First-principles data

monoclinic cadmium metasilicate by PBEsol -> length of lattice vector a 6.975 angstrom, b lattice parameter 7.282 angstrom, c 15.059 angstrom, unit cell parameter beta 95.02 degrees; vs measured: a = 6.946, b = 7.256, c = 15.07 Å (on the paper's own axes)
RbClO3 (rubidium chlorate) [No. 160] by HSE06 -> computed band gap 7.19 eV
FeAl [Pm-3m] by r2SCAN+rVV10 (remark: in its own antiferromagnetic order) -> magnetic moment per atom 0.00 μB/atom
Ag7AsS6 [No. 198], structure relaxed at the r²SCAN level by LC-ωPBE -> computed direct gap Eg^dir 6.29 eV
spinel iron thiochromite by OFR2 -> length of lattice vector a 9.837 angstrom; vs measured: a = 9.966 Å (daubreeite, spinel type, 298 K, X-ray diffraction)
tetragonal bismuth(III) oxybromide by optB86b-vdW -> mean atomic volume 21.2 Å3/atom; vs measured: volume = 20.64 Å³/atom (diffraction)
ThOTe (thorium oxide telluride) [No. 129] by optB86b-vdW -> length of lattice vector a 4.132 angstrom, c 7.578 angstrom; vs measured: a = 4.11, c = 7.52 Å
perovskite neodymium scandium oxide by PBEsol -> static relative permittivity 24.9; vs measured: static permittivity = 27 (perovskite, polycrystal)
tetragonal europium(III) vanadate [No. 141] by r²SCAN -> mean atomic volume 13.9 Å3/atom
RuO2 (ruthenia) [No. 205] by RPBE -> magnetic moment per atom 0.00 μB/atom
caesium silver bismuth chloride double perovskite by r2SCANh -> computed direct gap Eg^dir 3.86 eV
ilmenite nickel titanium trioxide [No. 148] by vdW-DF3-opt2 -> Ni spin magnetic moment ms 1.47 μB; vs measured: ordered moment = 2.2 μB (trigonal, for Ni, 4.2 K)
CsLu7S11 [Cmce] by r²SCAN -> length of lattice vector a 15.302 angstrom, b lattice parameter 13.394 angstrom, c 18.831 angstrom; vs measured: a = 15.228, b = 13.357, c = 18.777 Å (293 K, diffraction, on the paper's own axes)
α-MoO3 [Pnma], on the r2SCAN+rVV10 structure by DD-RSH-CAM with spin-orbit coupling -> computed direct gap Eg^dir 5.21 eV; vs measured: MoO3 (orthorhombic alpha-MoO3, Pnma): smallest direct gap = 3.2 eV (nanostructure, diffuse reflectance spectroscopy)
CsCl-type PdLu by BLYP -> magnetic moment per atom 0.00 μB/atom
zircon-type ZrSiO4 by r2SCAN0 -> bulk modulus B 241 GPa; vs measured: bulk modulus = 227.9 GPa (zircon, single crystal, 298 K, adiabatic, nonmetamict)
palmierite-type barium orthovanadate by rev-vdW-DF2 -> length of lattice vector a 5.776 angstrom, c 21.333 angstrom; vs measured: a = 5.791, c = 21.321 Å (diffraction)
La10OSe14 [No. 142] by BLYP -> length of lattice vector a 16.328 angstrom, c 21.686 angstrom; vs measured: a = 15.92, c = 21.065 Å (293 K, diffraction)
chromium germanium carbide MAX phase by BLYP -> C33 274 GPa, C44 76.5 GPa, C66 61.0 GPa
NaCl-type strontium monosulfide by RPBE -> frequency of the q = 0 transverse optical mode 160 cm^-1; vs measured: zone-centre TO phonon = 194 cm⁻¹ (NaCl type)
TiAl3-type Pt3V by AM05 -> length of lattice vector a 3.835 angstrom, c 7.778 angstrom; vs measured: a = 3.86 Å (TiAl3 type (DO22))
In2Te3 (indium sesquitelluride) [No. 44] by HSE06, corrected for spin-orbit coupling -> computed band gap 0.88 eV; vs measured: In2Te3 (F-43m): band gap = 1.0 eV (298 K)
2H-SnS2 [P-3m1] by r2SCAN+D3 -> maximum phonon frequency at Γ with the non-analytical term correction 360 cm^-1
magnesium aluminium oxide spinel [No. 227] by BLYP -> vL 9.50 km s⁻¹, transverse sound velocity 5.40 km s⁻¹, θ_Debye 820 K; vs measured: longitudinal speed of sound = 9.82 km/s (Voigt-Reuss-Hill average of measured elastic constants), transverse speed of sound = 5540 m/s (spinel, polycrystal), Debye temperature = 863 K (spinel, single crystal, 298 K, from elastic constants, Hill average from single-crystal elastic constants, ultrasonic pulse)